Calculated properties

At the PET-OMat-S (machine-learned potential) level, TaVSiC3 (P3m1) shows a cell volume per atom of 12.1 Å^3/atom. According to MACE-MPA-0 (machine-learned potential), the barium lutetium oxide Ba3Lu4O9 (R3) has a cell volume per atom of 16.4 Å^3/atom. In the lab, Ba3Lu4O9 (R3) shows a volume of 16.24 Å³/atom (diffraction). At the r2SCAN+D3(BJ) level, Al3InPAsSb2 (Amm2) shows a cell volume per atom of 26.3 Å^3/atom. According to DFT-PBEsol, intermetallic HfNbAl4 (F-43m) has a cell volume per atom of 16.2 Å^3/atom.